Q: What does SevenNet-0 (machine-learned potential) give for Ba2OTe [R-3m]?
A: The volume is 31.6 Å^3/atom.
When Ba2OTe (P4/nmm) is measured, the volume is 31.49 Å³/atom (200 K, diffraction).

Q: What does PET-OMAD-S (machine-learned potential) give for In3Al3PAs5 [P3m1, No. 156] (-1.5% (0001) biaxial strain)?
A: The volume is 24.5 Å^3/atom.

Q: What does DFT-LDA give for Al4SeS3 [P3m1]?
A: The volume is 21.7 Å^3/atom.

Task: estimate the MACE-MPA-0 (machine-learned potential) result for Nb3CrCN2 [I4mm, No. 107] (at a pressure of 6 GPa).
Answer: volume 11.3 Å^3/atom

Q: What does PBEsol+D3(BJ) give for GaBPSb [P3m1]?
A: The volume is 18.6 Å^3/atom.

Q: What does GGA-PBEsol give for Zn3Hg3S3TeSe2 [P31m, No. 157]?
A: The volume is 24.8 Å^3/atom.

Task: estimate the GGA-PBE result for L12-ordered Fe3Au.
Answer: volume 13.6 Å^3/atom

Q: What does GFN1-xTB (tight binding) give for wurtzite gallium arsenide?
A: The volume is 24.1 Å^3/atom.
Experimentally, GaAs (F-43m) has a volume of 22.59 Å³/atom (diffraction).

Task: estimate the r2SCAN+rVV10 result for Li2PbNb2O7 [I4/mmm].
Answer: volume 11.7 Å^3/atom

Q: What does PET-MAD-S 1.6 (machine-learned potential) give for WMo3N4 [P63mc] (-2% biaxial strain in the (0001) plane)?
A: The volume is 9.8 Å^3/atom.

Q: What does WC give for Co2CuAl [P-6m2]?
A: The volume is 11.4 Å^3/atom.

Task: estimate the GGA-PBE result for VMoC [P3m1, No. 156] (+0.5% (11-20) biaxial strain).
Answer: volume 11.8 Å^3/atom

Q: What does GGA-PBE give for Pd6SnGeSi [P-6]?
A: The volume is 15.9 Å^3/atom.

Q: What does PET-OMat-S (machine-learned potential) give for InAlO3 [P63/mmc, No. 194] (at a pressure of 3 GPa)?
A: The volume is 11.1 Å^3/atom.

Task: estimate the DFT-LDA result for Zn2PBr [R3m, No. 160].
Answer: volume 22.2 Å^3/atom

Q: What does PBE+U give for Li4Ti5Fe3O16 [Cm, No. 8]?
A: The volume is 10.6 Å^3/atom.